Within PBEsol, zinc-blende CdS in F-43m (+3% biaxial strain in the (001) plane) is found to have a crystallographic density Dx of 4.779 g/cc, a ⟨dNN⟩ of 2.539 Å, a distance from cadmium to the closest atom in its first coordination shell of 2.539 Å, a longest Cd–X distance (X = first-shell neighbor) of 2.539 Å and an out-of-plane strain ε⊥ for the (001) orientation of -4.621 %. When unstrained CdS (cubic, F-43m) is measured, the density is 4.82 g/cm³.
Ta₂Re₃ in R-3m was studied in PBEsol, where its crystallographic density Dx equals 19.50 g/cc, its ⟨dNN⟩ equals 2.717 Å, its unit-cell edge length a equals 4.448 Å, its c-axis length equals 13.73 Å and its Re-site bond length averaged over the 8 nearest neighbours equals 2.734 Å.
Within PBEsol, rock-salt HgS in Fm-3m is found to have a crystallographic density Dx of 9.474 g/cc, a ⟨dNN⟩ of 2.732 Å, a unit-cell edge length a of 5.464 Å and a minimum distance from Hg to any other atom of 2.732 Å. In the lab, HgS (P3121) shows a density of 8.09 g/cm³ (vermilion).
CsCl-type TiRu was studied in PBEsol, where its crystallographic density Dx equals 8.758 g/cc, its ⟨dNN⟩ equals 2.637 Å, its unit-cell edge length a equals 3.045 Å and its Ti-site bond length averaged over the 8 nearest neighbours equals 2.637 Å. In the lab, it shows a = 3.06 Å.
Mg₄Ag₄Bi₃Sb in P-43m was studied in PBEsol, where its crystallographic density Dx equals 7.409 g/cc, its ⟨dNN⟩ equals 2.834 Å, its unit-cell edge length a equals 6.591 Å, its average distance d_avg from Sb to the 4 nearest atoms equals 2.792 Å and its average distance d_avg from Bi to the 4 nearest atoms equals 2.875 Å.
TiCuAl in P3m1 was studied in PBEsol, where its crystallographic density Dx equals 5.315 g/cc, its ⟨dNN⟩ equals 2.654 Å, its unit-cell edge length a equals 2.737 Å, its c-axis length equals 6.664 Å and its Ti-site bond length averaged over the 12 nearest neighbours equals 2.759 Å.
LiBePS4 in I-4 was studied in PBEsol, where its crystallographic density Dx equals 2.225 g/cc, its ⟨dNN⟩ equals 2.115 Å, its unit-cell edge length a equals 5.574 Å, its c-axis length equals 8.414 Å and its Be-site bond length averaged over the 4 nearest neighbours equals 2.097 Å.
GaAlSb₂ in P-4m2 was studied in PBEsol, where its crystallographic density Dx equals 4.877 g/cc, its ⟨dNN⟩ equals 2.657 Å, its unit-cell edge length a equals 4.346 Å, its c-axis length equals 6.133 Å and its Sb-site bond length averaged over the 4 nearest neighbours equals 2.660 Å.
Within r2SCAN, cubic antiperovskite K₃BrO is found to have a crystallographic density Dx of 2.523 g/cc, a ⟨dNN⟩ of 2.814 Å, a unit-cell edge length a of 5.197 Å and a Br-site bond length averaged over the 12 nearest neighbours of 3.675 Å.
SnAs in I4mm was studied in PBEsol, where its crystallographic density Dx equals 6.640 g/cc, its ⟨dNN⟩ equals 2.704 Å, its unit-cell edge length a equals 3.955 Å, its c-axis length equals 6.193 Å and its As-site bond length averaged over the 5 nearest neighbours equals 2.800 Å.
Within PBEsol, YScN₂ in P-4m2 is found to have a crystallographic density Dx of 4.223 g/cc, a ⟨dNN⟩ of 2.149 Å, a unit-cell edge length a of 3.578 Å, a c-axis length of 4.971 Å and a Sc-site bond length averaged over the 4 nearest neighbours of 2.118 Å.
Within PBEsol, NbP in Cmcm is found to have a crystallographic density Dx of 6.890 g/cc, a ⟨dNN⟩ of 2.480 Å, a unit-cell edge length a of 3.157 Å, a b lattice parameter of 8.853 Å, a c-axis length of 4.273 Å and a P-site bond length averaged over the 2 nearest neighbours of 2.493 Å. Experiment gives NbP (tetragonal, I41md) a density of 6.5 g/cm³ (298 K).
Within PBEsol, MoAu in Pm-3m is found to have a crystallographic density Dx of 14.97 g/cc, a ⟨dNN⟩ of 2.764 Å, an average distance d_avg from Mo to the 8 nearest atoms of 2.764 Å and an average distance d_avg from Au to the 8 nearest atoms of 2.764 Å.
Within PBEsol, Pt2CuAl in P3m1 is found to have a crystallographic density Dx of 14.25 g/cc, a ⟨dNN⟩ of 2.556 Å, a unit-cell edge length a of 2.769 Å, a c-axis length of 8.437 Å and a Pt-site bond length averaged over the 12 nearest neighbours of 2.755 Å.
half-Heusler YPdBi was studied in PBEsol, where its crystallographic density Dx equals 9.230 g/cc, its ⟨dNN⟩ equals 2.869 Å, its unit-cell edge length a equals 6.626 Å and its Pd-site bond length averaged over the 8 nearest neighbours equals 2.869 Å. In the lab, YPdBi (F-43m) shows a = 6.638 Å (half-Heusler C1b, powder XRD).
CdCl₂ in Pnnm was studied in PBEsol, where its crystallographic density Dx equals 4.157 g/cc, its ⟨dNN⟩ equals 2.597 Å, its unit-cell edge length a equals 5.975 Å, its b lattice parameter equals 6.321 Å, its c-axis length equals 3.878 Å and its Cd-site bond length averaged over the 6 nearest neighbours equals 2.624 Å. In the lab, CdCl2 (hexagonal, R-3m) shows a density of 4.047 g/cm³ (298 K).
PbTiS3 in P4mm was studied in r2SCAN, where its crystallographic density Dx equals 4.765 g/cc, its ⟨dNN⟩ equals 2.405 Å, its unit-cell edge length a equals 4.665 Å, its c-axis length equals 5.625 Å and its avg. 1NN shell distance (S site) equals 2.380 Å. In experiments on PbTiS3 (tetragonal), the density is 5.74 g/cm³ (calculated from X-ray cell).
Within PBEsol, Y₃TiN₄ in Pm-3m is found to have a crystallographic density Dx of 5.893 g/cc, a ⟨dNN⟩ of 2.355 Å, a unit-cell edge length a of 4.709 Å, an average distance d_avg from Y to the 6 nearest atoms of 2.355 Å and an average distance d_avg from Ti to the 6 nearest atoms of 2.355 Å.
fluorite-type LaH₂ (-0.5% isotropic strain within the (001) plane) was studied in PBEsol, where its crystallographic density Dx equals 5.367 g/cc, its ⟨dNN⟩ equals 2.419 Å, its distance from lanthanum to the closest atom in its first coordination shell equals 2.419 Å, its longest La–X distance (X = first-shell neighbor) equals 2.419 Å and its out-of-plane strain ε⊥ for the (001) orientation equals 0.575 %. Measurements on unstrained LaH2 (fcc, Fm-3m) find a density of 5.14 g/cm³.
antifluorite K₂Se in Fm-3m was studied in PBEsol, where its crystallographic density Dx equals 2.360 g/cc, its ⟨dNN⟩ equals 3.299 Å, its unit-cell edge length a equals 7.619 Å and its K-site bond length averaged over the 4 nearest neighbours equals 3.299 Å. When it is measured, the density is 2.3 g/cm³ and a = 7.68 Å (fluorite, X-ray diffraction).
Within PBEsol, SrPbMo₂O₈ in I-4 is found to have a crystallographic density Dx of 5.842 g/cc, a ⟨dNN⟩ of 1.912 Å, a unit-cell edge length a of 5.412 Å, a c-axis length of 11.93 Å, an average distance d_avg from Sr to the 8 nearest atoms of 2.583 Å and an average distance d_avg from Pb to the 8 nearest atoms of 2.601 Å.
Within r2SCAN, NbWC in P4/nmm is found to have a crystallographic density Dx of 12.18 g/cc, a ⟨dNN⟩ of 2.099 Å and a unit-cell edge length a of 3.214 Å.
BPSe₄ in I-4 was studied in PBEsol, where its crystallographic density Dx equals 4.434 g/cc, its ⟨dNN⟩ equals 2.086 Å, its unit-cell edge length a equals 5.619 Å, its c-axis length equals 8.483 Å and its Se-site bond length averaged over the 2 nearest neighbours equals 2.152 Å.
VNb2CN2 in I4/mmm was studied in r2SCAN, where its crystallographic density Dx equals 7.359 g/cc, its ⟨dNN⟩ equals 2.096 Å, its unit-cell edge length a equals 3.058 Å, its c-axis length equals 13.36 Å and its V-site bond length averaged over the 6 nearest neighbours equals 2.183 Å.
Within PBEsol, Cd₂MgS₃ in I-4m2 is found to have a crystallographic density Dx of 3.981 g/cc, a ⟨dNN⟩ of 2.486 Å, a unit-cell edge length a of 4.091 Å, a c-axis length of 17.21 Å and a Mg-site bond length averaged over the 4 nearest neighbours of 2.449 Å.
Within PBEsol, Pb4TeSe3 in Pm-3m is found to have a crystallographic density Dx of 8.316 g/cc, a ⟨dNN⟩ of 3.100 Å, a unit-cell edge length a of 6.199 Å, an average distance d_avg from Se to the 6 nearest atoms of 3.100 Å and an average distance d_avg from Te to the 6 nearest atoms of 3.100 Å.
Within PBEsol, Ir₂RhPt in P4mm is found to have a crystallographic density Dx of 20.00 g/cc, a ⟨dNN⟩ of 2.681 Å, a unit-cell edge length a of 2.712 Å, a c-axis length of 7.700 Å and an Ir-site bond length averaged over the 12 nearest neighbours of 2.700 Å.
chalcopyrite AgAlSe2 in I-42d was studied in PBEsol, where its crystallographic density Dx equals 5.048 g/cc, its ⟨dNN⟩ equals 2.455 Å, its unit-cell edge length a equals 5.908 Å, its c-axis length equals 11.04 Å and its Se-site bond length averaged over the 4 nearest neighbours equals 2.507 Å. As measured, it has a density of 5.07 g/cm³ (chalcopyrite, X-ray) and a = 5.968 Å.
ZrTi₃N₄ in Cmmm was studied in PBEsol, where its crystallographic density Dx equals 6.064 g/cc, its ⟨dNN⟩ equals 2.125 Å, its unit-cell edge length a equals 6.079 Å, its b lattice parameter equals 8.605 Å, its c-axis length equals 3.045 Å and its Zr-site bond length averaged over the 6 nearest neighbours equals 2.206 Å.
Ti2AlB in P63/mmc was studied in PBEsol, where its crystallographic density Dx equals 3.766 g/cc, its ⟨dNN⟩ equals 2.354 Å, its unit-cell edge length a equals 3.120 Å, its c-axis length equals 13.97 Å and its B-site bond length averaged over the 6 nearest neighbours equals 2.169 Å.
Within PBEsol, Sr₂SO in P4/mmm is found to have a crystallographic density Dx of 4.157 g/cc, a ⟨dNN⟩ of 2.813 Å, an average distance d_avg from O to the 6 nearest atoms of 2.815 Å and an average distance d_avg from S to the 6 nearest atoms of 2.815 Å.
Within PBEsol, TiWIrAl in F-43m is found to have a crystallographic density Dx of 12.87 g/cc, a ⟨dNN⟩ of 2.663 Å, a unit-cell edge length a of 6.150 Å and an Ir-site bond length averaged over the 8 nearest neighbours of 2.663 Å.